Computed values

| Formula | Space group | System | Method | Atomic volume [Å^3/atom] | measured |
|---|---|---|---|---|---|
| Fe | #139 | - | WC | 10 | Fe (Im-3m): volume 11.73 Å³/atom (diffraction) |
| TiO2-II | #60 | - | PBEsol | 10 | TiO2 (P42/mnm): volume 10.40 Å³/atom (diffraction) |
| Ba2TiSnO6 | P4/mmm | -1% biaxial strain in the (001) plane | CHGNet 0.3.0 (machine-learned potential) | 14 | - |
| Sr2BiNbO6 | P4/mmm | - | MACE-MPA-0 (machine-learned potential) | 16 | - |
| HfAg | #129 | - | PBEsol | 19 | - |
| diamond cubic Sn | - | pressurized to 0.5 GPa | PET-MAD-S 1.6 (machine-learned potential) | 35 | Sn (Fd-3m) at ambient pressure: volume 34.19 Å³/atom (diffraction) |
| NbW3S3Se5 | #8 | - | PBE+D3(BJ) | 19 | - |
| Pb2SiSe4 | #14 | +1% axial strain in the [001] direction | r2SCAN | 30 | unstrained Pb2SiSe4 (P21/c): volume 27.97 Å³/atom (diffraction) |